DFT results

H8LuSrY in Pmmm, #47, superlattice period 1 + 1 | PET-OMAD-S (machine-learned potential) | GH: 29.88 GPa | Hill-averaged Young's modulus: 72.87 GPa | maximum zone-centre phonon frequency ω_max of the modelled cell: 1308 cm-1 | ν_VRH: 0.219 | longitudinal sound velocity vl (polycrystalline): 4.577 km s⁻¹ | polycrystalline transverse sound velocity: 2.744 km s⁻¹
NbAlCo4 in Pmma, 2 + 2 superlattice | PET-OMat-S (machine-learned potential) | GH: 73.01 GPa | Hill-averaged Young's modulus: 193.4 GPa | ν_VRH: 0.325 | longitudinal sound velocity vl (polycrystalline): 5.932 km s⁻¹ | polycrystalline transverse sound velocity: 3.022 km s⁻¹ | Debye temperature from elastic constants: 436.6 K
Ge3MoSiW in Amm2, #38, superlattice period 1 + 1 | PET-MAD-S 1.6 (machine-learned potential) | GH: 142.9 GPa | Hill-averaged Young's modulus: 336.0 GPa | maximum zone-centre phonon frequency ω_max of the modelled cell: 330.8 cm-1 | ν_VRH: 0.175 | longitudinal sound velocity vl (polycrystalline): 6.029 km s⁻¹ | polycrystalline transverse sound velocity: 3.784 km s⁻¹
CuGaTi4Zn6 in P2/m, #10, superlattice period 1 + 1 | PET-OMat-S (machine-learned potential) | GH: 63.87 GPa | Hill-averaged Young's modulus: 158.6 GPa | ν_VRH: 0.241 | longitudinal sound velocity vl (polycrystalline): 5.338 km s⁻¹ | polycrystalline transverse sound velocity: 3.116 km s⁻¹ | Debye temperature from elastic constants: 416.4 K
In2SeS in P2/m, 1 + 1 superlattice | SevenNet-l3i5 (machine-learned potential) (remark: doubtful: it relaxed to a cell whose proportions differ from the given one's by over 8%) | GH: 10.90 GPa | Hill-averaged Young's modulus: 27.14 GPa | maximum zone-centre phonon frequency ω_max of the modelled cell: 289.6 cm-1 | ν_VRH: 0.245 | longitudinal sound velocity vl (polycrystalline): 2.546 km s⁻¹ | polycrystalline transverse sound velocity: 1.480 km s⁻¹
BaSrNi2Zn2Si2Ge2 in C222, 1 + 1 superlattice | PET-OMat-S (machine-learned potential) | GH: 36.11 GPa | Hill-averaged Young's modulus: 92.01 GPa | maximum zone-centre phonon frequency ω_max of the modelled cell: 327.5 cm-1 | ν_VRH: 0.274 | longitudinal sound velocity vl (polycrystalline): 4.457 km s⁻¹ | polycrystalline transverse sound velocity: 2.486 km s⁻¹
CrMoGe2O4 in R-3m, 1 + 1 superlattice | PET-OMat-S (machine-learned potential) (remark: doubtful: it relaxed to a cell whose proportions differ from the given one's by over 8%) | GH: 37.05 GPa | Hill-averaged Young's modulus: 99.68 GPa | elastic stiffness coefficient c11: 174.0 GPa | elastic stiffness coefficient c12: 82.84 GPa | elastic stiffness coefficient c13: 59.70 GPa | elastic stiffness coefficient c33: 214.6 GPa
NiPtAu2Ag4 in Pm, 1 + 1 superlattice | EAM (force field) | GH: 38.27 GPa | Hill-averaged Young's modulus: 104.3 GPa | ν_VRH: 0.363 | longitudinal sound velocity vl (polycrystalline): 3.559 km s⁻¹ | polycrystalline transverse sound velocity: 1.649 km s⁻¹ | Debye temperature from elastic constants: 219.8 K
wurtzite AlN | HSE06 | GH: 132.1 GPa | Hill-averaged Young's modulus: 328.8 GPa | elastic stiffness coefficient c11: 411.0 GPa | elastic stiffness coefficient c12: 142.9 GPa | elastic stiffness coefficient c13: 109.5 GPa | elastic stiffness coefficient c33: 385.3 GPa [measured: shear modulus = 127 GPa (ceramic), Young's modulus = 350 GPa (typical value), C11 = 410.5 GPa (single crystal, 300 K), C12 = 148.4 GPa (wurtzite), C13 = 99 GPa, C33 = 389 GPa (wurtzite, 298 K)]
CdPb2S2Se2Sn in P2/m, #10, superlattice period 2 + 2 | MACE-MPA-0 (machine-learned potential) | GH: 18.84 GPa | Hill-averaged Young's modulus: 50.06 GPa | ν_VRH: 0.329 | longitudinal sound velocity vl (polycrystalline): 3.286 km s⁻¹ | polycrystalline transverse sound velocity: 1.659 km s⁻¹ | Debye temperature from elastic constants: 186.2 K
MoPdPt in Cmme, #67, superlattice period 2 + 2 | EAM (force field) | GH: 35.69 GPa | Hill-averaged Young's modulus: 100.1 GPa | ν_VRH: 0.402 | longitudinal sound velocity vl (polycrystalline): 3.917 km s⁻¹ | polycrystalline transverse sound velocity: 1.583 km s⁻¹ | Debye temperature from elastic constants: 214.3 K
Ni4TiZr in Cmmm, #65 | MACE-MPA-0 (machine-learned potential) | GH: 39.08 GPa | Hill-averaged Young's modulus: 107.1 GPa | ν_VRH: 0.370 | longitudinal sound velocity vl (polycrystalline): 4.992 km s⁻¹ | polycrystalline transverse sound velocity: 2.269 km s⁻¹ | Debye temperature from elastic constants: 318.8 K